An atomically thin sheet of FeBr2 (ferrous bromide) (fixed CuBr2 cell) was studied in PET-OMat-S (machine-learned potential) (remark: without LO-TO splitting), where its highest optical phonon frequency at Γ equals 236 cm-1.
ordered Sc0.5Al0.5N (Pna21, #33) was studied in r²SCAN+rVV10 (remark: doubtful: it includes the strain energy of another functional's geometry), where its energy difference ΔE with respect to the C2/m phase equals -45.38 meV per atom.
Within PET-MAD-S 1.6 (machine-learned potential), GeSi2C2Sn (P3m1, #156) ((0001)-plane biaxial strain: +2.4%) is found to have an E_strain of 12.37 meV per atom and an average in-plane normal stress (+ tensile, − compressive) of 5.173 GPa.
BiBr3 (bismuth tribromide) (P21/c, #14) was studied in PBE+D3(BJ), where its V/N equals 35.7 Å³ per atom. In experiments on it, the volume is 33.01 Å³/atom (diffraction).
Within DFT-PBE, PtNiGeSi (Pm) (-2% biaxial strain in the (010) plane) is found to have a maximum distance from Ni to its first-shell neighbors of 2.900 Å and an out-of-plane strain normal to (010) of 2.367 %.
Within PET-OMAD-S (machine-learned potential), C15 CaAl2 is found to have a vL (polycrystal) of 6.429 km/s, a shear sound speed (polycrystalline) of 3.826 km/s and a Debye temperature ΘD from the average sound velocity of 457.9 K.
Within DFT-PBE, bcc sodium is found to have a density of states within about 0.2 eV of the Fermi energy of 0.462 states/eV per atom, an average electron speed at the Fermi level of 10.68 10⁵ m/s, a Hill-averaged shear modulus GH of 2.70 GPa, an E_Hill of 7.26 GPa, an elastic stiffness coefficient c11 of 8.68 GPa and an elastic stiffness coefficient c12 of 7.31 GPa. As measured, it has a shear modulus of 2.53 GPa (bcc, 298 K), a Young's modulus of 6.79 GPa (bcc), a C11 of 7.59 GPa (single crystal, 298 K) and a C12 of 6.1 GPa (single crystal, 300 K).
Within DFT-PBEsol, CuInTe2 (copper indium telluride) (P4/mmm, #123) is found to have a compression modulus of 65 GPa. When CuInTe2 (I-42d) is measured, the bulk modulus is 45 GPa (at room temperature).
Pb2BiVO6 (Pmm2, #25) was studied in MACE-MPA-0 (machine-learned potential) (remark: without LO-TO splitting), where its highest optical phonon frequency at Γ equals 904 cm-1.
Ni3Sn2Bi2 (Cm, #8) ((010)-plane biaxial strain: -3%) was studied in rSCAN (remark: doubtful: the k-mesh, or the interpolation on it, may be too coarse), where its density of states within about 0.2 eV of the Fermi energy equals 0.398 states/eV per atom.
SnHf3O8 (P3m1, #156) was studied in DFT (LDA), where its density equals 3.728 g/cm3, its mean nearest-neighbour distance equals 1.917 Å, its a-axis lattice constant equals 6.271 Å, its lattice constant c equals 10.23 Å and its average nearest-neighbor distance at the 4-coordinate Hf site equals 1.920 Å.
Within DFT-PBEsol, PdCd2Al (Pm, #6) is found to have a density of states within about 0.2 eV of the Fermi energy of 0.355 states/eV per atom.